compound; space group; system; experimental value; theory; remark; result
ordered Mg0.25Hg0.75Te; Amm2; -; -; revPBE0; -; computed smallest direct gap 1.142 eV
Cs2YbCl4; I4/mmm; -; -; M06-HF; 4f levels left out; computed smallest direct gap 10.68 eV
Mg2Hg2SSe3; P3m1; -2% biaxial strain in the (10-10) plane; -; LMBJ; -; computed smallest direct gap 1.036 eV
Al3NP2; P3m1; -2% biaxial strain in the (0001) plane; -; HSE06; -; "computed smallest direct gap 0.757 eV; energy relative to the unstrained cell 9.391 meV/atom; mean in-plane stress, positive in tension -4.580 GPa"
SrZn2F6; C2/m; +2.4% biaxial strain in the (001) plane, other dimensions held; -; r2SCAN+D3(BJ)-ATM; -; computed smallest direct gap 5.373 eV
CsRbKP; F-43m; -; -; r2SCANh; -; computed smallest direct gap 2.104 eV
Zr2SnS2Se4; P3m1; -; -; HSE06+D3(BJ); -; "computed smallest direct gap 1.586 eV; hole mass (harmonic mean over directions) 0.279 m_e"
ZrS2Br2; C2/m; -1% biaxial strain in the (001) plane; -; HSE06+D3; -; "computed smallest direct gap 2.426 eV; energy relative to the unstrained cell 1.491 meV/atom; mean in-plane stress, positive in tension -0.832 GPa"
CdZn3S3Se; R3m; -; -; SOGGA; -; computed smallest direct gap 1.469 eV
diamond-cubic germanium; -; at 2 GPa; -; r2SCAN; -; computed smallest direct gap 0.614 eV
zinc silicon nitride; R-3m; +1% uniaxial strain along [11-20], other dimensions held; -; HSE06; -; computed smallest direct gap 4.215 eV
SrCaCdTeO6; Cm; on the lattice of SrCaMgTeO6; -; r2SCAN; -; computed smallest direct gap 3.220 eV
Mg4Nb2O9; P63/m; -; -; r2SCAN+D3(BJ); -; computed smallest direct gap 4.537 eV
ordered Ge0.25Si0.75; Cmcm; -2.25% biaxial strain in the (001) plane, other dimensions held; -; HSE06; -; computed smallest direct gap 0.921 eV
CsTlSnCl5Br; Imm2; -; -; r2SCANh; -; computed smallest direct gap 3.427 eV
KBiSTe; R3m; -; -; PBEsol; -; computed smallest direct gap 1.399 eV
BaZrAsPO8; Cm; -0.8% biaxial strain in the (001) plane; -; HSE06; -; computed smallest direct gap 6.022 eV
Mg2Cd3S5; R3m; -; -; MN15; -; computed smallest direct gap 4.025 eV
In4Al2PAs5; P3m1; -; -; TASK; -; computed smallest direct gap 1.409 eV
cesium hexafluoroiodate(V); R-3; +2% biaxial strain in the (10-10) plane; -; HISS; -; computed smallest direct gap 5.800 eV
LiInAs; P-3m1; on the lattice of LiInP; -; HSE12; -; computed smallest direct gap 1.378 eV
Mg2SeTe; P3m1; -1.5% biaxial strain in the (0001) plane, other dimensions held; -; BLYP+D3(BJ); -; computed smallest direct gap 2.160 eV
In3AlN2As2; C2; -; -; HSE06; -; computed smallest direct gap 0.705 eV
In3PAs2; Imm2; -; In3PAs2 (alloy, F-43m): band gap 0.7 eV (0 K, transmission edge and photoluminescence); HISS; -; computed smallest direct gap 0.997 eV
Ba2ScSbO6; Fm-3m; +2.25% biaxial strain in the (001) plane, other dimensions held; unstrained Ba2ScSbO6 (Fm-3m): band gap 4.2 eV (powder, diffuse reflectance); HSE06; -; computed smallest direct gap 4.949 eV
ScInGa2N4; P2/m; +3% uniaxial strain along [001], other dimensions held; -; HSE06; -; computed smallest direct gap 1.898 eV
monoclinic barium carbonate; -; at 4 GPa; -; PBEsol+D3(BJ); -; computed smallest direct gap 4.630 eV
In6PAs4Sb; Pmm2; -; -; r2SCAN+D3(BJ); doubtful: the gap is so narrow that the bands may be crossed or inverted; computed smallest direct gap 0.018 eV
SAt; P-1; -; -; HISS+SOC; -; computed smallest direct gap 2.409 eV
FrPb2F5; I4/mmm; -; -; MS0; -; computed smallest direct gap 3.845 eV
InB3As4; Cm; -; -; HSE06; -; computed smallest direct gap 0.738 eV
ScGaAlN3; Imm2; -0.75% uniaxial strain along [010]; -; HSE06; -; computed smallest direct gap 3.353 eV